DFT results

crystal  space group  system  functional  remark  result  observed
Nb3Ta  #225  -  DFT-HSE06  -  volume per atom 17.9 Å³/atom  -
CaMnRhP2  #119  -1% [100] uniaxial strain  DFT-PBEsol  -  volume per atom 14.9 Å³/atom  -
YBaCuFeO5  #99  uniaxial ε_[001] = +2%, ε⊥ = 0  DFT-PBEsol  not the ground state; without LO-TO splitting  maximum zone-center phonon frequency (no LO-TO splitting) 587 1/cm  unstrained YBaCuFeO5 (alloy, P4/mmm): highest zone-centre phonon 675 cm⁻¹ (300 K, Raman)
InGaAl4N3P3  #8  +1.5% [100] uniaxial strain  r2SCAN+D4  -  strain-induced change in total energy 1.891 meV/atom; uniaxial stress σ (positive in tension) 2.590 GPa  -
Ag  #225  biaxially strained by +0.75% in the (110) plane  DFT-PBEsol  -  electron-phonon mass enhancement parameter λ 0.127; electron mean free path λ (300 K) 51.43 nm  unstrained Ag (Fm-3m): electron–phonon coupling constant 0.13 (recommended thermodynamic lambda)
VCo  #221  -  TM  -  electronic density of states near the Fermi level (within about 0.2 eV) 0.706 states/eV per atom; mean magnitude of the group velocity on the Fermi surface 2.825 10⁵ m/s; spin polarization near EF 67.26 %; maximum site-projected spin moment 1.330 μB  -
CuInS2  #160  -  vdW-DF2  -  structural energy difference relative to the I-42d form 55.96 meV/atom  -
Cd2Hg2ZnSe5  #8  biaxially strained by +0.75% in the (001) plane  DFT-r2SCAN  -  volume per atom 27.9 Å³/atom  -
Ge5SnS5Te  #156  biaxially strained by -2.4% in the (0001) plane  r2SCAN+rVV10  doubtful: it relaxed to a cell whose proportions differ from the given one's by over 8%  volume per atom 24.2 Å³/atom  -
B2 SrTe  -  -  rVV10  without LO-TO splitting  maximum zone-center phonon frequency (no LO-TO splitting) 74 1/cm  -
Ag2CuMg  #25  -  HSE03  without LO-TO splitting  maximum zone-center phonon frequency (no LO-TO splitting) 247 1/cm  -
CaMg2NSb  #123  -  DFT-HSE06  -  theoretical bandgap 0.68 eV  -